Calculated properties

* B<sub>2</sub>PSb (R3m, rhombohedral), ε_[0001] = +1%, uniaxial: CAM-B3LYP computed min. direct gap 5.013 eV
* ZnSnO<sub>2</sub> (I4<sub>1</sub>/amd, tetragonal): SCAN computed min. direct gap 0.287 eV
* Au<sub>4</sub>V (C2/m, monoclinic): PET-OMat-S (machine-learned potential) average volume per atom 17.1 A^3/atom
* SnZnO<sub>3</sub> (Amm2, orthorhombic): hybrid DFT (HSE06) computed band gap 2.18 eV; vs measured: SnZnO3 (phase not stated): band gap = 3.5 eV (1e+20 carriers per cm³)
* PdPtHf<sub>4</sub> (P4/mmm, tetragonal), ε_[001] = -1.2%, uniaxial: DFT-PBEsol density of states within about 0.2 eV of the Fermi energy 0.515 states/eV per atom, strain-induced change in total energy 0.744 meV/atom, applied uniaxial stress (σ > 0 for tension) -1.213 GPa
* ordered Ga<sub>0.2</sub>Al<sub>0.8</sub>P<sub>0.2</sub>As<sub>0.8</sub> (Imm2, orthorhombic): DFT-PBEsol K<sub>0</sub> 74 GPa
* Sn3PbSi (R3m): DFT-PBEsol lowest optical-branch frequency at the BZ center (negative for an imaginary mode) 19.82 1/cm
* bixbyite In<sub>2</sub>O<sub>3</sub> (Ia-3, cubic), ε<sub>biax</sub> = -1.5% in the (111) plane: r²SCAN+D3(BJ) one-third of the trace of the high-frequency dielectric tensor 4.272, direction-averaged n(0) 2.067; vs measured: unstrained In2O3 (Ia-3): refractive index = 1.95 (at 1250 nm); unstrained In2O3 (bixbyite, Ia-3): electronic permittivity = 4.6
* ordered In<sub>0.25</sub>Ga<sub>0.75</sub>P<sub>0.25</sub>As<sub>0.75</sub> (Pmm2, orthorhombic): DFT (r2SCAN) E<sub>f</sub> -0.43 eV/atom
* SrO<sub>2</sub> (Immm, orthorhombic), ε_[100] = -2%, uniaxial: DFT (r2SCAN) average volume per atom 15.2 A^3/atom; vs measured: unstrained SrO2 (I4/mmm): volume = 13.76 Å³/atom (diffraction)
* RhZr<sub>2</sub>Mg (P4mm, tetragonal), at 6 GPa: hybrid DFT (HSE06) average volume per atom 18.5 A^3/atom
* Zn<sub>2</sub>BaCs<sub>2</sub>Se<sub>3</sub>S (Cm, monoclinic): PET-OMat-S (machine-learned potential) average volume per atom 34.5 A^3/atom
* ordered PbSe<sub>0.75</sub>Te<sub>0.25</sub> (R-3m, rhombohedral): DFT-PBEsol (remark: without LO-TO splitting) highest Γ-point phonon frequency 144 1/cm
* Al<sub>2</sub>CuAgSe<sub>4</sub> (I-4, tetragonal), at 4 GPa: PBE0-1/3 computed band gap 3.82 eV
* AgPt<sub>2</sub>Hf (I4/mmm, tetragonal): DFT-PBEsol E<sub>f</sub> -0.79 eV/atom
* Fe<sub>3</sub>Co<sub>2</sub> (C2/m, monoclinic), ε<sub>biax</sub> = +2.4% in the (001) plane: DFT-PBEsol net spin moment 2.25 Bohr magnetons per atom